Calculated properties

Zn2SiO4 [Fd-3m] was studied in HSE06, where its formation energy equals -2.04 eV per atom. As measured, Zn2SiO4 (willemite, R-3) has a formation enthalpy of -379.8 kcal/mol, or -2.353 eV/atom (298 K). AlTi3N5 [I-4m2] was studied in r2SCAN, where its density equals 4.26 g/cm³, its energy above competing phases equals 191 meV/atom, its cohesive energy equals 6.12 eV/atom and its states at Fermi level equals 0.19 per eV per atom. Within r²SCAN+U, LiMnRuO4 [P3_121] is found to have a formation energy of -1.74 eV per atom. Ru3Ge2 [Pnma] was studied in r2SCAN, where its density equals 9.79 g/cm³, its energy above competing phases equals 245 meV/atom, its cohesive energy equals 5.30 eV/atom and its states at Fermi level equals 0.85 per eV per atom. Within r²SCAN+rVV10, a sulvanite-type copper tantalum selenide(110) slab [P-43m] is found to have a surface energy of 0.77 J/m². Within r²SCAN+rVV10, Ba3Bi2 [R-3c] is found to have a shear modulus of 6.1 GPa and a Young's modulus of 16.6 GPa. Within r2SCAN, Ba2InF7 [C2/c] is found to have a volume of 16.5 Å³ per atom. Within r2SCAN, Ag3ScGeO5 [P-1] is found to have a volume of 13.9 Å³ per atom. Within r²SCAN+U+rVV10, 3R-copper gallium oxide is found to have a density of 6.34 g/cm³ and an energy above competing phases of -33 meV/atom. As measured, CuGaO2 (R-3m) has a density of 6.034 g/cm³ (X-ray). Ir5Bi [P4/nmm] was studied in r2SCAN, where its volume equals 16.6 Å³ per atom. CdI2-type silicon disulfide [P-3m1] was studied in r²SCAN+rVV10, harmonic, where its lowest optical phonon at Γ (negative if imaginary) by r2SCAN equals 239 cm⁻¹, its highest phonon at Γ without the LO shift by r2SCAN equals 576 cm⁻¹, its lowest phonon among the waves that double the cell (negative if imaginary) by r2SCAN equals 34 cm⁻¹, its most imaginary phonon (negative, or 0 if there is none) by r2SCAN equals 0 cm⁻¹, its top of the phonon spectrum by r2SCAN equals 593 cm⁻¹ and its mean phonon frequency by r2SCAN equals 304 cm⁻¹. Experimentally, SiS2 (bulk chain structure of edge-sharing tetrahedra, Ibam) has a highest zone-centre phonon of 630 cm⁻¹ (Raman). Ba2Sb2Te5 [P2_1] was studied in r2SCAN, where its formation energy equals -1.01 eV per atom. ZnHfRuO6 [Pnc2] was studied in r2SCAN, where its volume equals 11.2 Å³ per atom. BeTiN2 [I-42d] was studied in r²SCAN+rVV10, where its formation energy equals -1.40 eV per atom. a Co4Ni(10-3) slab [P2_1/m] was studied in r2SCAN, where its work function equals 4.77 eV. Within r2SCAN, MnFe5Pt2 [P-4m2] is found to have a shear modulus of 87 GPa and a Young's modulus of 225 GPa.